Simulation summary

| Compound | Space group | Case | Functional | Remark | Mean atomic volume [Å³/atom] | measured |
|---|---|---|---|---|---|---|
| C$_{26}$H$_{17}$F$_2$NO$_4$ | P$\bar{1}$, no. 2 | at a pressure of 2 GPa | HSE06+D3(BJ) | doubtful: the cell isn't fully relaxed | 8.7 | C26H17F2NO4 (P-1) at ambient pressure: volume = 10.11 Å³/atom (173 K, diffraction) |
| TiW$_2$Mo$_4$Al | R3m, no. 160 | ε_[0001] = -1%, uniaxial | EAM (force field) | - | 16.2 | - |
| Rb$_2$TaBr$_6$ | Fm$\bar{3}$m, no. 225 | - | SevenNet-l3i5 (machine-learned potential) | - | 36.0 | - |
| Mg$_2$Pb$_5$S$_5$Se$_2$ | Cm, no. 8 | ε_[010] = -2%, uniaxial | PET-MAD-S 1.6 (machine-learned potential) | - | 24.7 | - |